DFT results

| compound | space group | system | theory | volume [Å³ per atom] | measured |
|---|---|---|---|---|---|
| Ga6P2As3Sb | P-4m2 | +1% biaxial strain in the (001) plane | hybrid DFT (HSE06) | 23 | - |
| LaYPt2 | Amm2 | - | HISS | 24 | - |
| Ba2SrMg2P4 | C2/m | - | DFT (PBEsol) | 26 | - |
| Ti5Ru | Cmmm | - | DFT (r2SCAN) | 16 | - |
| BaZrO3 | I4/mcm | - | DFT (LDA) | 14 | BaZrO3 (Pm-3m): volume = 14.73 Å³/atom (diffraction) |
| K2Al2Po3Te | Fmm2 | - | r2SCAN+SOC | 35 | - |
| CsCaH2F | P4/mmm | - | DFT (PBEsol) | 18 | - |
| ZrMoN | P4/nmm | at 16 GPa | hybrid DFT (HSE06) | 13 | - |